hexagonal La2O3 (space group P-3m1), -3% biaxial strain in the (0001) plane, other dimensions held by HSE06@PBE → computed band gap E_g 5.66 eV; vs measured: unstrained La2O3 (P-3m1): band gap = 5.4 eV (single crystal, optical absorption edge)
hexagonal WO3 (space group P6/mmm), 5 GPa by PBE0@PBE → computed band gap E_g 2.88 eV; vs measured: WO3 (hexagonal, P6/mmm): band gap = 2.74 eV (nanostructure, UV-vis diffuse reflectance)